Simulation summary

* WHfO4 in Pmmm: r2SCAN a-axis lattice constant 3.050 angstrom, b 6.834 angstrom, cell length c 6.851 angstrom
* MoIr in P-6m2, (11-20) facet, film thickness 6.9 Å: PBEsol calculated bandgap 0.00 eV [measured: bulk MoIr (Pmma): band gap 0 eV (a metal, no gap)]
* ordered GeS0.4Te0.6 in Cm, (010) facet, film thickness 4.0 Å: PBEsol electron affinity (EA) 3.66 eV
* FeB in I41/amd, (110) facet, film thickness 5.1 Å: r2SCAN (remark: doubtful: it includes the strain energy of another functional's geometry) surface energy per unit area 2.16 J m⁻²
* alpha-quartz SiO2 in P3221, (0001) facet, film thickness 5.5 Å: PBE+D3(BJ) (remark: doubtful: it includes the strain energy of another functional's geometry) surface energy per unit area 2.23 J m⁻² [measured: SiO2 (quartz, P3121): mean surface energy 0.78 J/m² (powder)]
* MgZnSe2 in P3m1, (11-20) surface, 4.1 Å film: PBE mean nearest-neighbour distance 2.434 angstrom, separation of the film's two opposite outermost atomic planes 2.553 angstrom, separation of the closest pair of atoms 2.406 angstrom
* In3GaN3As in P3m1, (11-20) facet, film thickness 5.4 Å: r²SCAN+rVV10 calculated smallest direct gap 0.622 eV
* CrB-type CaSi: PBE V/N 23.7 Å3/atom [measured: volume 24.22 Å³/atom (diffraction)]
* GeHf4SnN8 in Pm: PBE Sn–neighbour distance averaged over the 4 closest atoms 2.063 angstrom, Hf–neighbour distance averaged over the 4 closest atoms 2.075 angstrom
* NaLiSe in F-43m, (110) facet, film thickness 9.2 Å: HSE06@PBE (remark: doubtful: the cells may differ in a second way, such as a distortion that only some of them made, so their differences needn't come from the stated change) electron affinity (EA) 1.90 eV
* Na2AgIn3S6 in C2/m: B3LYP (remark: doubtful: it includes the strain energy of another functional's geometry) formation energy referenced to the R-3m phases of NaInS2 and AgInS2 -9.054 meV atom⁻¹
* TiPtSe3Te, ultrathin sheet: PBE work function φ 4.42 eV